Simulation summary

When a neutral iodine self-interstitial ($\mathrm{I_{i}}$) in rhombohedral Br1 I1 O6 Rb2 (R3m) (30-atom cell) is calculated with LDA, the computed widest gap near the Fermi level is 1.172 eV and the computed gap between filled and empty levels is 0.000 eV. Measurements on unstrained KI (Fm-3m) find a band gap of 6.3 eV. We ran RPBE+D3 on orthorhombic potassium iodide (Immm) (under -2.25% of biaxial strain in the (110) plane) and found that its computed widest gap near the Fermi level is 4.343 eV and its computed gap between filled and empty levels is 4.343 eV. We ran RPBE on GeSi2 (P3m1) and found that its computed widest gap near the Fermi level is 0.659 eV and its computed gap between filled and empty levels is 0.659 eV. Measurements on undoped WSe2 (layer-type, P63/mmc) find a band gap of 1.2 eV. When vanadium substituting for tungsten in hexagonal tungsten(IV) selenide (P6$_3$/mmc) (under -4.5% of biaxial strain in the (0001) plane, 1 in 8) is calculated with PBE+D3(BJ), the computed widest gap near the Fermi level is 0.637 eV and the computed gap between filled and empty levels is 0.000 eV. We ran PBEsol on a neutral Te vacancy in Zn4TeSe3 (P-43m) (32-atom cell) and found that its computed widest gap near the Fermi level is 1.206 eV and its computed gap between filled and empty levels is 1.206 eV. When undoped MgSiN2 (Pna21) is measured, the band gap is 5.6 eV (X-ray emission and absorption). When Zn substituting for Mg in orthorhombic MgSiN2 (Pna21) (1 in 8) is calculated with PBE, the computed widest gap near the Fermi level is 3.797 eV and the computed gap between filled and empty levels is 3.797 eV. We ran revPBE on chlorine substituting for oxygen ($\mathrm{Cl_{O}}$) (site 3 of 4) in monoclinic Hf1 O8 Ti3 (P2/m) (12.5% Cl) and found that its computed widest gap near the Fermi level is 2.045 eV and its computed gap between filled and empty levels is 0.000 eV. Experiment gives undoped Ta2O5 (phase not stated) a band gap of 4.2 eV (300 K). When phosphorus substituting for oxygen ($\mathrm{P_{O}}$) (site 1 of 3) in orthorhombic tantalum(V) oxide (Cmmm) (10% P) is calculated with HSE03, the computed widest gap near the Fermi level is 0.554 eV and the computed gap between filled and empty levels is 0.000 eV. Measurements on Cd0.2Zn0.8Se (alloy, zincblende, F-43m) find a band gap of 2.37 eV (film, 300 K, spectroscopic ellipsometry). When iodine substituting for selenium ($\mathrm{I_{Se}}$) (site 5 of 5) in monoclinic Cd1 Se5 Zn4 (Cm) (1 in 15) is calculated with PBEsol (remark: doubtful: the moment doesn't fit the electron count, so bands are partly filled on this k-mesh), the computed widest gap near the Fermi level is 0.874 eV and the computed gap between filled and empty levels is 0.000 eV. We ran r²SCAN on gallium substituting for silicon ($\mathrm{Ga_{Si}}$) (site 6 of 7) in rhombohedral Ge1 Si7 (R3m) (1 in 28) and found that its computed widest gap near the Fermi level is 0.571 eV and its computed gap between filled and empty levels is 0.000 eV. We ran PBEsol on neutral interstitial helium ($\mathrm{He_{i}}$) in monoclinic Pb4 Se2 Sn1 Te3 (Cm) (30-atom cell) and found that its computed widest gap near the Fermi level is 0.249 eV and its computed gap between filled and empty levels is 0.249 eV. We ran PBE on a neutral O vacancy (next to 1 Al) in In2GaAlO6 (P-6m2) (30-atom cell) and found that its computed widest gap near the Fermi level is 0.824 eV and its computed gap between filled and empty levels is 0.399 eV. We ran PBEsol on cadmium substituting for indium ($\mathrm{Cd_{In}}$) in hexagonal In2 Mg1 N4 Ti1 (P$\bar{6}$m2) (1 in 8) and found that its computed widest gap near the Fermi level is 0.418 eV and its computed gap between filled and empty levels is 0.000 eV. When undoped Hf2 S1 Se3 (alloy, P-3m1) is measured, the band gap is 1.35 eV (300 K, optical absorption edge). When antimony substituting for selenium ($\mathrm{Sb_{Se}}$) (site 1 of 3) in monoclinic Hf2 S1 Se3 (Pm) (1 in 12) is calculated with r2SCAN+D3(BJ), the computed widest gap near the Fermi level is 0.372 eV and the computed gap between filled and empty levels is 0.000 eV. We ran LDA on Cl substituting for O (site 2 of 3) in ScInAl2O6 (P-3m1) (1 in 24) and found that its computed widest gap near the Fermi level is 2.483 eV and its computed gap between filled and empty levels is 0.000 eV. We ran LDA on a neutral vacancy on the tungsten sublattice ($\mathrm{V_{W}}$) in tetragonal Mo1 O6 W1 (P4mm) (32-atom cell) and found that its computed widest gap near the Fermi level is 1.258 eV and its computed gap between filled and empty levels is 0.000 eV. When neutral interstitial hydrogen ($\mathrm{H_{i}}$) in monoclinic Al2 Ga1 In1 O6 (Cm) (30-atom cell) is calculated with PBE, the computed widest gap near the Fermi level is 2.369 eV and the computed gap between filled and empty levels is 0.000 eV. When undoped BaTiO3 (tetragonal, P4mm) is measured, the band gap is 3.3 eV. When a neutral O vacancy (2-fold site) in tetragonal BaTiO3 (P4mm) (40-atom cell) is calculated with HSEsol, the computed widest gap near the Fermi level is 2.649 eV, the computed gap between filled and empty levels is 0.000 eV, the net spin moment of the cell is 2 μB and the largest spin moment on one atom is 0.183 μB. When indium substituting for zirconium ($\mathrm{In_{Zr}}$) (site 1 of 2) in orthorhombic Ce1 O8 Zr3 (Amm2) (1 in 6) is calculated with PBEsol, the computed widest gap near the Fermi level is 1.815 eV and the computed gap between filled and empty levels is 0.000 eV. We ran rev-vdW-DF2 on bismuth substituting for magnesium ($\mathrm{Bi_{Mg}}$) (site 1 of 2) in tetragonal Mg3 O5 Zn2 (I4/mmm) (1 in 15) and found that its computed widest gap near the Fermi level is 1.742 eV and its computed gap between filled and empty levels is 0.000 eV. We ran HSE06 on a neutral vacancy on the aluminum sublattice ($\mathrm{V_{Al}}$) in cubic Al3 N4 Sc1 (Pm$\bar{3}$m) (32-atom cell) (remark: doubtful: the moment doesn't fit the electron count, so bands are partly filled on this k-mesh) and found that its computed widest gap near the Fermi level is 2.969 eV, its computed gap between filled and empty levels is 0.000 eV, its net spin moment of the cell is 2.227 μB and its largest spin moment on one atom is 0.171 μB. When a neutral vacancy on the sulfur sublattice ($\mathrm{V_{S}}$) (3-fold site) in trigonal Au6 Cs4 S5 (P31m) (30-atom cell) is calculated with PBEsol, the computed widest gap near the Fermi level is 2.044 eV and the computed gap between filled and empty levels is 2.044 eV. When a neutral phosphorus antisite on the sulfur site ($\mathrm{P_{S}}$) (site 2 of 3) in orthorhombic P2 S6 Ti1 (Fdd2) (36-atom cell) is calculated with HSE06 (remark: doubtful), the computed widest gap near the Fermi level is 1.561 eV. We ran PBE on a neutral vacancy on the oxygen sublattice ($\mathrm{V_{O}}$) (1-fold site) in tetragonal perovskite lead titanium oxide (30-atom cell) and found that its computed widest gap near the Fermi level is 1.209 eV and its computed gap between filled and empty levels is 0.207 eV. In experiments on MgSnO3 (phase not stated), the optical gap is 3.38 eV (film, direct allowed, spray-deposited from 1:1 Mg:Sn solution, annealed at 500 C, Tauc plot). When a neutral magnesium antisite on the tin site ($\mathrm{Mg_{Sn}}$) in ilmenite-type magnesium metastannate (R$\bar{3}$) (40-atom cell) is calculated with PBEsol, the computed widest gap near the Fermi level is 2.638 eV and the computed gap between filled and empty levels is 0.000 eV. When a neutral Y-on-Sc antisite (site 2 of 3) in YSc5N6 (P2/m) (24-atom cell) is calculated with HSE06, the computed widest gap near the Fermi level is 0.901 eV and the computed gap between filled and empty levels is 0.901 eV. We ran LDA on aluminum substituting for magnesium ($\mathrm{Al_{Mg}}$) (site 3 of 4) in trigonal Mg2 O3 Zn1 (P3m1) (25% Al) (remark: doubtful) and found that its computed widest gap near the Fermi level is 0.555 eV. We ran LDA on a neutral silver antisite on the technetium site ($\mathrm{Ag_{Tc}}$) in tetragonal silver pertechnetate (I4$_1$/a) (24-atom cell) and found that its computed widest gap near the Fermi level is 0.403 eV and its computed gap between filled and empty levels is 0.000 eV. We ran PBEsol on chlorine substituting for oxygen ($\mathrm{Cl_{O}}$) (site 2 of 4) in monoclinic Ge3 O8 Si1 (C2) (6.25% Cl) and found that its computed widest gap near the Fermi level is 1.965 eV and its computed gap between filled and empty levels is 0.526 eV. We ran PBE+D3(BJ) on trigonal Al1 Ga5 P6 (P3m1) and found that its computed widest gap near the Fermi level is 1.587 eV and its computed gap between filled and empty levels is 1.587 eV. When a neutral vacancy on the fluorine sublattice ($\mathrm{V_{F}}$) in perovskite potassium trifluoromagnesate (40-atom cell) is calculated with B3LYP, the computed widest gap near the Fermi level is 6.407 eV, the computed gap between filled and empty levels is 2.361 eV, the net spin moment of the cell is 1 μB and the largest spin moment on one atom is 0.042 μB. We ran PW91 on niobium substituting for molybdenum ($\mathrm{Nb_{Mo}}$) (next to 6 S) in trigonal Mo2 S3 Te1 (P3m1) (1 in 8) and found that its computed widest gap near the Fermi level is 0.315 eV and its computed gap between filled and empty levels is 0.000 eV.